sphalerite-type cadmium(II) telluride, antimony atom occupying a tellurium lattice site (Sb_Te), 1 in 16; DFT-PBEsol (remark: doubtful); total magnetic moment per cell: 0.001 μ_B; largest on-site spin moment: 0.000 μ_B
RhCo (P6̄m2); PET-OMat-S (machine-learned potential); volume: 12.7 Å3/atom
ZrSiC₂ (R3m), (112̄0) slab, 8.3 Å film; DFT-PBE; surface energy per unit area: 1.28 J/m2
BiSbS₃ (P2₁/m), 2D form, 1 layer; PBEsol+D3(BJ); calculated min. direct gap: 1.225 eV
VW2NbS8 (Pmm2), Cl substituting for S (site 3 of 4), 1 in 16; PBE+D3(BJ); lattice constant a: 3.181 angstrom; lattice parameter b: 11.81 angstrom; lattice parameter c: 5.509 angstrom; average nearest-neighbor distance at the 3-coordinate dopant site: 2.471 angstrom; ΔV_atom/V_atom: -1.467 %
HfMoO5 (Cm), (010) surface, 3.8 Å film; DFT (r2SCAN); mean nearest-neighbour (NN) spacing: 1.851 angstrom; film thickness (nucleus to nucleus): 3.395 angstrom; shortest interatomic distance: 1.735 angstrom
In₉AlGa₂Se₁₂ (P31m); MACE-MPA-0+D3(BJ) (machine-learned potential); bulk modulus B: 31 GPa
Cr₃TaCN₃ (P3m1), phosphorus atom occupying a carbon lattice site (P_C), 1 in 4; DFT-PBEsol; lattice constant a: 2.794 angstrom; lattice parameter c: 10.66 angstrom; average nearest-neighbor distance at the 6-coordinate dopant site: 2.288 angstrom; ΔV_atom/V_atom: 3.211 %
antifluorite dimagnesium stannide, (111) slab, 3.9 Å film; DFT-PBE; CBM depth below vacuum: 3.37 eV
TaNb₃N₄ (P6̄m2); WC; density of states within about 0.4 eV of the Fermi energy: 0.200 states/eV per atom
BaO₂ (barium dioxide) (Immm), under -1.6% of biaxial strain in the (100) plane; DFT-PBE; calculated largest spacing between adjacent energy levels near the Fermi level: 2.040 eV; calculated E_gap (HOMO-LUMO): 2.040 eV
2H-gallium monosulfide, 2D form, 4 layers; hybrid DFT (HSE06); calculated band-gap energy: 2.52 eV; vs observed: GaS (hexagonal layered, P63/mmc): optical gap = 3.02 eV (few layers, film, 2 layers, UV-visible absorption spectroscopy)